| compound | symmetry | theory | remark | result | experimental value |
|---|---|---|---|---|---|
| MgPt6Pd | No. 225 | PBEsol | without LO-TO splitting | top optical phonon 285 cm⁻¹ | - |
| BaTiNb2O8 | No. 12 | HSE06 | - | calculated band gap 4.58 eV | - |
| YSeF | No. 187 | PET-MAD-S 1.6 (machine-learned potential) | - | energy of formation -3.21 eV per atom | - |
| Sn2Hg2SeTe3 | R3m | rVV10 | - | volume 30.1 Å³ per atom | - |
| CdMgZnS3 | No. 9 | r²SCAN | - | static permittivity 7.9 | - |
| greenockite (CdS) | - | PET-OMat-S (machine-learned potential) | - | mean lattice thermal conductivity at 300 K 15.56 W/(m K); lattice thermal conductivity across the c axis at 300 K 14.96 W/(m K); lattice thermal conductivity along the c axis at 300 K 16.76 W/(m K); mean lattice thermal conductivity at 300 K with a single isotope of each element 16.29 W/(m K) | thermal conductivity 20 W/(m K) (300 K, approximate), thermal conductivity 14 W/(m K) (greenockite, in the basal plane), thermal conductivity 16 W/(m K) (greenockite, along c) |
| MoNb2S6 | No. 148 | optB88-vdW | doubtful: it includes the strain energy of another functional's geometry | energy of formation -1.08 eV per atom | - |
| AgMg2GaSe4 | No. 121 | HSE06 | - | calculated smallest direct gap 2.512 eV | - |
| TiAg2In | F-43m | r²SCAN | - | calculated band gap 0.00 eV | - |
| Ti6Rh2MnCo3 | No. 107 | r²SCAN | doubtful | volume 13.7 Å³ per atom | - |
| Pb3Sn2Se2Te3 | No. 44 | PET-MAD-S 1.6 (machine-learned potential) | without LO-TO splitting | top optical phonon 130 cm⁻¹ | - |
| B20 ReSi | - | r²SCAN | - | density 13.12 g/cm³; mean distance to the nearest neighbour 2.393 Å; lattice constant a 4.769 Å; mean distance from the Re site to its 13 nearest neighbours 2.728 Å | density 13.04 g/cm³ (X-ray), a = 4.775 Å (powder) |
| BaPdLiIn | No. 160 | r²SCAN | - | lowest optical phonon at the zone centre (negative if imaginary) 54.10 cm⁻¹ | - |
| Ti4ZnInN2 | No. 187 | SevenNet-0 (machine-learned potential) | - | energy of formation -1.14 eV per atom | - |
| SrMg4Ge3 | No. 123 | SCAN | doubtful: it includes the strain energy of another functional's geometry | energy of formation -0.44 eV per atom | - |
| ScTiIrGa | P4mm | MACE-MPA-0 (machine-learned potential) | - | shear modulus (Hill average) 48.27 GPa; Young's modulus (Hill average) 127.6 GPa; elastic constant C11 186.3 GPa; elastic constant C12 60.66 GPa; elastic constant C13 101.6 GPa; elastic constant C33 178.2 GPa | - |